LiAlTe<sub>2</sub> (space group I-42d) by LDA => formation energy -0.7 eV per atom
TiPdAl (space group P6<sub>3</sub>/mmc) by optB88-vdW => formation energy -0.7 eV per atom
Au<sub>2</sub>HgSnS<sub>3</sub>Te (space group Cm) by rev-vdW-DF2 => formation energy -0.1 eV per atom
ordered Sn<sub>0.5</sub>Si<sub>2</sub>Ge<sub>1.5</sub>C (space group Imm2) by GGA-PBEsol => formation energy 0.3 eV per atom
SrAg<sub>4</sub>In (space group F-43m) by rSCAN => formation energy -0.2 eV per atom
SrTa<sub>2</sub>S<sub>5</sub>O (space group Cm) by r²SCAN => formation energy -1.7 eV per atom
LuTiGe<sub>4</sub> (space group Amm2) by GGA-PBEsol (remark: doubtful: it relaxed to a cell whose proportions differ from the given one's by over 8%) => formation energy -0.6 eV per atom
AlGeTe3 (space group P-31m) by SCAN (remark: doubtful: it includes the strain energy of another functional's geometry) => formation energy -0.3 eV per atom
Y<sub>2</sub>CoGa<sub>3</sub> (space group Cm) by GGA-PBEsol => formation energy -0.6 eV per atom
Ag<sub>3</sub>Co<sub>3</sub>Se<sub>5</sub>S (space group Cm) by HSE06 => formation energy -0.4 eV per atom
SnCd<sub>3</sub>Se<sub>2</sub>Te<sub>2</sub> (space group R3m) by N12 (remark: doubtful: it includes the strain energy of another functional's geometry) => formation energy -0.3 eV per atom
Li<sub>3</sub>PO<sub>4</sub> (space group I-42m) by GGA-PBEsol => formation energy -2.4 eV per atom [experiment: Li3PO4 (Pmn21): formation enthalpy -2096 kJ/mol, or -2.715 eV/atom (powder, 298.15 K, evaluated thermochemical data)]
ordered In<sub>0.25</sub>Ga<sub>0.5</sub>Al<sub>0.25</sub>P (space group R3m) by GGA-PBEsol => formation energy -0.4 eV per atom
BaPbLu<sub>4</sub>O<sub>8</sub> (space group Amm2) by r²SCAN => formation energy -3.3 eV per atom
Na<sub>4</sub>SrP<sub>2</sub> (space group R-3m) by PET-MAD-S 1.6 (machine-learned potential) => formation energy -0.7 eV per atom
L12 FeCu3 (space group Pm-3m) by r²SCAN (remark: not the ground state) => formation energy 0.2 eV per atom
Mg4Te5O3 (space group R3) by HSE06 (remark: doubtful: it includes the strain energy of another functional's geometry) => formation energy -1.0 eV per atom
CaVZnF<sub>6</sub> (space group P312) by r2SCAN+D3(BJ) => formation energy -3.3 eV per atom
KCs<sub>2</sub>F<sub>3</sub> (space group I4/mmm) by r²SCAN => formation energy -2.6 eV per atom
V<sub>8</sub>N (space group Fm-3m) by MACE-MPA-0 (machine-learned potential) => formation energy -0.2 eV per atom
SnSbO<sub>2</sub>I (space group I4mm) by LDA (remark: doubtful: it includes the strain energy of another functional's geometry) => formation energy -1.3 eV per atom
LiCuH (space group P4/mmm) by r2SCAN+SOC => formation energy 0.1 eV per atom
RbCsSe (space group P4/nmm) by AM05 => formation energy -1.2 eV per atom
RbAuS (space group Cmcm) by r²SCAN => formation energy -0.9 eV per atom
GeInSbSe (space group P3m1) by SevenNet-l3i5+D3(BJ) (machine-learned potential) => formation energy -0.2 eV per atom
GaAl<sub>4</sub>N<sub>2</sub>Sb<sub>3</sub> (space group I-4m2) by TM => formation energy -0.1 eV per atom
WGeSi (space group I4mm) by GGA-PBEsol => formation energy -0.2 eV per atom
CoFeB<sub>2</sub> (space group Amm2) by r²SCAN => formation energy -0.2 eV per atom
NbRhPb (space group F-43m) by PET-OMAD-S (machine-learned potential) => formation energy -0.2 eV per atom
Ni<sub>6</sub>Ga<sub>4</sub>AlSn (space group I4/mmm) by GGA-PBEsol => formation energy -0.4 eV per atom
ordered BeTe<sub>0.75</sub>Se<sub>0.25</sub> (space group Amm2) by GGA-PBEsol => formation energy -0.4 eV per atom
AgCuCl6 (space group R-3) by SevenNet-l3i5 (machine-learned potential) (remark: doubtful: it relaxed to a cell whose proportions differ from the given one's by over 8%) => formation energy -0.2 eV per atom